Within r²SCAN+rVV10, CePdSn [F4̄3m] is found to have a cell volume per atom of 24.6 Å³/atom. Measurements on CePdSn (Pnma) find a volume of 23.61 Å³/atom (diffraction).
Within r2SCAN, Ga₃As₂Sb [Imm2] (-3% (100) biaxial strain) is found to have a cell volume per atom of 23.6 Å³/atom.
Within PBE+D3, ordered Sn₀.₅Ge₀.₅F₄ [C2/m] is found to have a cell volume per atom of 13.3 Å³/atom.
Within PBEsol+D3(BJ), rock salt CdS [Fm3̄m] (starting from the Pmmn structure) is found to have a cell volume per atom of 19.1 Å³/atom. Experiment gives CdS (F-43m) a volume of 24.81 Å³/atom (diffraction).